GaInS3 [C2/m, #12], -1% isotropic strain within the (100) plane | PBE | calculated E_gap: 0.7 eV [measured: unstrained GaInS3 (P61): band gap = 2.73 eV (imaging spectroscopic ellipsometry)]